Calculated properties

Pb4CdS4Se [Cm] by PBEsol => cell length a 13.70 Å, unit-cell parameter b 4.143 Å, lattice parameter c 10.12 Å, calculated density 7.633 g/cm^3, average nearest-neighbor distance ⟨dNN⟩ 2.834 Å, β (conventional cell) 119.6 °
Ta2Ni3Ga [P6_3/mmc] by PBE => net spin moment 0.00 μB per atom
MgVAsO6 [Cm], at 4.5 GPa by optB88-vdW => directionally averaged hole effective mass (harmonic mean) 1.956 m_0
CuScAsCl [R3m] by LDA => DOS within ~0.2 eV of EF 0.927 states/eV per atom, mean magnitude of the group velocity on the Fermi surface 2.353 10⁵ m/s, maximum spin magnetic moment on a single atom 0.000 μB
MnFeNiO4 [Imma], uniaxially strained by +1.6% along [100] by LDA => DOS within ~0.4 eV of EF 0.466 states/eV per atom, spin polarization ratio near the Fermi energy 36.51 %, maximum spin magnetic moment on a single atom 3.225 μB
Ga3Al5N8 [P3m1], P3m1 order with 12% unlike pairs by r²SCAN => computed electronic band gap 3.15 eV
Cs2CuAlCl6 [P4/mmm] by PET-OMAD-S (machine-learned potential) => formation energy from the elements -1.50 eV atom⁻¹
ordered In0.75Al0.25Sb0.5As0.5 [C2] by HSE06 => computed electronic band gap 0.59 eV
TiO2-II [Pbcn] by HSEsol => computed electronic band gap 4.07 eV; vs observed: TiO2 (Pbcn): optical gap = 3.18 eV (nanostructure, roughly, taken as an indirect gap, at an unstated temperature, by EELS and diffuse reflectance, on a nanocrystalline powder)
inverse perovskite Ba3PbO, biaxial ε∥ = -0.8%, (001) plane by PBEsol => calculated density 6.637 g/cm^3, average nearest-neighbor distance ⟨dNN⟩ 2.927 Å, minimum first-shell distance around Pb 3.814 Å, maximum distance from Pb to its first-shell neighbors 3.838 Å, lattice strain perpendicular to the (001) planes 0.470 %
cubic LaScO3 by PBE => computed electronic band gap 2.67 eV; vs observed: LaScO3 (Pnma): band gap = 6.0 eV (onset of optical conductivity)
ordered InP0.75As0.25 [Amm2] by r2SCAN+rVV10 => directionally averaged hole effective mass (harmonic mean) 0.153 m_0
ordered Mg0.5Zn0.5O [R3m] by PBEsol => bulk modulus B 131 GPa
Cd2AsBr, sheet, +2.4% uniaxial strain in its plane, at right angles to a shortest lattice vector, other dimensions held by PBE => strain energy 2.355 meV atom⁻¹, uniaxial stress as force per unit width (positive for tension) 0.875 N/m
V4C3N [Pm-3m] by PBE => DOS within ~0.2 eV of EF 0.585 states/eV per atom
CaMn2Pb2 [I4/mmm], spins alternating (110) planes by LDA (VWN) => DOS within ~0.4 eV of EF 0.796 states/eV per atom, maximum spin magnetic moment on a single atom 3.642 μB
CaNi2P2 [I4/mmm], uniaxially strained by +1.2% along [001] by PBEsol => average Poisson strain -0.339 %
Na3NbO8 [I-42m] by PBE => volume 13.0 A^3/atom
SrPbTi2O6 [P4/mmm] by MACE-MPA-0+D3(BJ) (machine-learned potential) => volume 12.2 A^3/atom
ordered ZnS0.5Se0.5 [P-4m2] by GLLB-SC => me* 0.15 m_0
Hf2Ag [I4/mmm] by MACE-MPA-0 (machine-learned potential) (remark: without LO-TO splitting) => top zone-centre optical mode 147 1/cm
Li3La [P4/mmm] by r²SCAN (remark: doubtful) => average nearest-neighbor distance ⟨dNN⟩ 3.213 Å, cell length a 4.544 Å, minimum La–neighbor distance d_min 3.213 Å
CSi2O6 [C2] by PBEsol => me* 0.53 m_0
Ni [Fm-3m] by PBE => DOS within ~0.2 eV of EF 1.688 states/eV per atom, mean magnitude of the group velocity on the Fermi surface 2.818 10⁵ m/s, spin polarization ratio near the Fermi energy -79.31 %, maximum spin magnetic moment on a single atom 0.683 μB; vs observed: ordered moment = 0.62 μB (for Ni, neutron scattering)